Compound  Symmetry  System  Theory  Remark  Result  expt.
trigonal TiNi  P31m  uniaxially strained by +1% along [0001]  DFT-PBEsol  -  DOS within ~0.4 eV of EF 1.161 states/eV per atom; largest atomic spin magnetic moment 0.000 μ_B; ΔE vs. the undeformed cell 0.193 meV/atom; longitudinal stress in uniaxial tension (+) or compression (−) 0.848 GPa  -
trigonal MoVSiC3  P3m1  -  SCAN  -  DOS within ~0.4 eV of EF 0.510 states/eV per atom; spin polarisation of the electronic states near the Fermi level 19.37 %; largest atomic spin magnetic moment 0.640 μ_B  -
tetragonal Zn3Pt12Cr  P4/mmm  -  DFT-HSE06  -  DOS within ~0.4 eV of EF 0.574 states/eV per atom; spin polarisation of the electronic states near the Fermi level 3.62 %; largest atomic spin magnetic moment 3.036 μ_B  -
monoclinic NbTiSi4  C2/m  (001) biaxial strain, ε = +1.5%  DFT-r2SCAN  -  DOS within ~0.4 eV of EF 0.399 states/eV per atom; ΔE vs. the undeformed cell 4.757 meV/atom; average in-plane stress (tensile positive) 3.608 GPa  -
orthorhombic Co6PdPt5  Immm  (001) biaxial strain, ε = +0.8%  DFT-r2SCAN  -  DOS within ~0.4 eV of EF 0.831 states/eV per atom; spin polarisation of the electronic states near the Fermi level -62.89 %; largest atomic spin magnetic moment 2.192 μ_B; average in-plane stress (tensile positive) 1.131 GPa  -
monoclinic SnMo2ZrS8  P2/m  P = 4 GPa  DFT (LDA)  -  DOS within ~0.4 eV of EF 0.339 states/eV per atom  -
Ru5Rh  C2/m  -1.2% biaxial strain in the (001) plane  DFT-HSE06  -  DOS within ~0.4 eV of EF 0.684 states/eV per atom  -
La2BiTe  Cmme  +0.75% biaxial strain in the (001) plane  DFT-PBEsol  -  DOS within ~0.4 eV of EF 0.531 states/eV per atom; ΔE vs. the undeformed cell 1.181 meV/atom; average in-plane stress (tensile positive) 0.734 GPa  -
orthorhombic iron monoaluminide  Pnma  -  DFT-r2SCAN  -  DOS within ~0.4 eV of EF 0.520 states/eV per atom; spin polarisation of the electronic states near the Fermi level -45.23 %; largest atomic spin magnetic moment 2.460 μ_B  FeAl (Pm-3m): ordered moment = 0 μB (for Fe)
monoclinic Ir4Co4RhNb3  P2/m  -  DFT-r2SCAN  doubtful: the cells may be in different spin or electronic states, so their differences needn't come from the stated change  DOS within ~0.4 eV of EF 0.642 states/eV per atom  -
Ba6Mo3O14  P3  -  DFT (LDA)  -  DOS within ~0.4 eV of EF 0.597 states/eV per atom; spin polarisation of the electronic states near the Fermi level 24.44 %; largest atomic spin magnetic moment 0.445 μ_B  -
Hf3Ta2NbN6  P3m1  -  TM  -  DOS within ~0.4 eV of EF 0.286 states/eV per atom  -
orthorhombic SnInCuSe4  Imma  -  DFT-PBEsol  -  DOS within ~0.4 eV of EF 0.295 states/eV per atom  -
WAlO4  Immm  at 20 GPa  rSCAN  doubtful: the cells may differ in a second way, such as a distortion that only some of them made, so their differences needn't come from the stated change  DOS within ~0.4 eV of EF 0.462 states/eV per atom  -
TaNb3C4  P21/m  at 3 GPa  WC  -  DOS within ~0.4 eV of EF 0.357 states/eV per atom  -
monoclinic Ga3Al5Fe6  Pm  -  DFT-r2SCAN  doubtful  DOS within ~0.4 eV of EF 0.470 states/eV per atom; spin polarisation of the electronic states near the Fermi level -27.71 %; largest atomic spin magnetic moment 2.670 μ_B  -
triclinic Zn2Cu3Cd3Ba8  P1  -  optPBE-vdW  -  DOS within ~0.4 eV of EF 0.944 states/eV per atom  -
rhombohedral Co3Ru2Si10  R-3m  P = 5 GPa  DFT-PBEsol  -  DOS within ~0.4 eV of EF 0.347 states/eV per atom  -
monoclinic Y4Sb3Bi  P2/c  -  rMS-RPBEl  -  DOS within ~0.4 eV of EF 0.137 states/eV per atom  -
monoclinic Al3B3N5Sb  Cm  -  DFT (LDA)  -  DOS within ~0.4 eV of EF 0.164 states/eV per atom  -
trigonal Al3Cu5Ru4  P3m1  -  DFT-HSE06  -  DOS within ~0.4 eV of EF 0.438 states/eV per atom  -
orthorhombic Co4Ir2V3Ta  Pmn2_1  -  DFT-r2SCAN  -  DOS within ~0.4 eV of EF 0.898 states/eV per atom  -
tetragonal SnNi9Fe2  P4/mmm  -  HISS  -  DOS within ~0.4 eV of EF 0.208 states/eV per atom; spin polarisation of the electronic states near the Fermi level 16.70 %; largest atomic spin magnetic moment 3.626 μ_B  -
orthorhombic Pt5Si3  Pbam  -  BEEF-vdW  -  DOS within ~0.4 eV of EF 0.325 states/eV per atom  -
orthorhombic Al5GaNi6  Cmmm  -  AM05  -  DOS within ~0.4 eV of EF 0.443 states/eV per atom  -
W2MoReSe8  Imm2  +1% biaxial strain in the (010) plane  optB88-vdW  -  DOS within ~0.4 eV of EF 0.252 states/eV per atom  -
trigonal Sn3Si5C8  P3m1  in the Ge3Si5C8 lattice  OFR2  -  DOS within ~0.4 eV of EF 0.201 states/eV per atom  -
C14 Co2Ta  -  (10-10) biaxial strain, ε = +3.6%  MS-PBEl  -  DOS within ~0.4 eV of EF 1.368 states/eV per atom  -
orthorhombic dinickel silicide  -  uniaxially strained by +2% along [010]  DFT (LDA)  -  DOS within ~0.4 eV of EF 0.418 states/eV per atom  -
monoclinic Au7Mn5  C2/m  -  TM  -  DOS within ~0.4 eV of EF 0.528 states/eV per atom; spin polarisation of the electronic states near the Fermi level -42.29 %; largest atomic spin magnetic moment 3.999 μ_B  -
orthorhombic Cu3AsS4  Pmm2  -  DFT-PBEsol  doubtful: it relaxed to a cell whose proportions differ from the given one's by over 8%  DOS within ~0.4 eV of EF 0.497 states/eV per atom; relative energy E_rel (reference: I-42m ordering) 70.15 meV/atom  -
Au3Ag6In2  C2/m  -  r2SCAN+rVV10  -  DOS within ~0.4 eV of EF 0.262 states/eV per atom  -